[r²SCAN+rVV10] monoclinic Cs6Sb3Sc (space group #11): calculated band gap = 0.60 eV
[DD-r²SCANH with spin-orbit coupling] monoclinic CdGeNa2O4 (space group #7): calculated band gap = 5.64 eV
[r2SCAN meta-GGA] hexagonal B2MgNi3 (space group #180): calculated band gap = 0.00 eV
[HSE06 hybrid DFT] rhombohedral Al4F24InK2Na3Rb6 (space group #166): calculated band gap = 4.97 eV
[HSE06 hybrid DFT] hexagonal AsInLa2N2 (space group #186): calculated band gap = 1.79 eV
[r2SCAN meta-GGA] rhombohedral GeLi2PbS3 (space group #160): calculated band gap = 1.30 eV
[HSE06+D3] tetragonal AlAs2LiRb2 (space group #115): calculated band gap = 1.27 eV
[DFT (PBEsol)] tetragonal CuLaSb2 (space group #129): calculated band gap = 0.00 eV; vs experimental value: band gap = 0 eV (a metal, no gap)
[HSE06 hybrid DFT] rhombohedral HfNa8O18Si6 (space group #166): calculated band gap = 6.31 eV
[HSE06+D3] monoclinic B15N16P (space group #12): calculated band gap = 3.93 eV
[HSE06 hybrid DFT] orthorhombic Ca4InLi2O8Tl (space group #65): calculated band gap = 2.62 eV
[HSE06 hybrid DFT] Cu15Se8 (space group Pmn21): calculated band gap = 0.00 eV
[r2SCAN meta-GGA] trigonal Nb5Os2W (space group #152): calculated band gap = 0.00 eV
[PBE0] trigonal Ba4CaH12Mg (space group #164): calculated band gap = 4.10 eV
[HSE06 hybrid DFT] triclinic CuF8Nb (space group #2): calculated band gap = 2.92 eV
[HSE06 hybrid DFT] Ba3Sr9Bi4I6Br6 (space group C2): calculated band gap = 2.06 eV